First-principles data

Within r²SCAN, a thin (110)-oriented layer of EuO (europium oxide) (around 9 angstroms thick, outermost europium swapped out for cerium) is found to have a calculated energy gap of 0.00 eV. Within HSE06@PBE, scheelite ZrGeO₄(001) surface (d_slab = 7.9 Å) is found to have a calculated energy gap of 5.78 eV. Within PBE+D4, MgHg₂S₂Se(11-20) surface [P3m1, No. 156] (d_slab = 4.3 Å) is found to have a calculated energy gap of 2.14 eV. The (10-10) surface of Ta2NbC3 [P-3m1] (10.9 Å film) was studied in GGA-PBE, where its calculated energy gap equals 0.00 eV. A (010) film of LaYO3 (about 8 Å thick (on the ordered crystal's own axes), with Lu for the outermost La) was studied in HSE06@PBE, where its calculated energy gap equals 4.09 eV. Within HSE06@PBE, a 2D sheet of HfO₂ (hafnium oxide) [P-3m1, No. 164] (3L) is found to have a calculated energy gap of 6.44 eV. Experimentally, bulk HfO2 (phase not stated) has a band gap of 5.68 eV (approximate value). In₃AlP₄ (indium aluminum phosphide) [Amm2, No. 38] was studied in GW (G₀W₀@PBE), where its calculated energy gap equals 1.76 eV. Measurements on In3AlP4 (alloy, P63mc) find a band gap of 2.05 eV (nanostructure, 300 K, cathodoluminescence). The (110) surface of NbNi2Al [Fm-3m] (4.2 Å film) was studied in GGA-PBEsol, where its calculated energy gap equals 0.00 eV. When bulk NbNi2Al (Fm-3m) is measured, the band gap is 0 eV (a metal, no gap).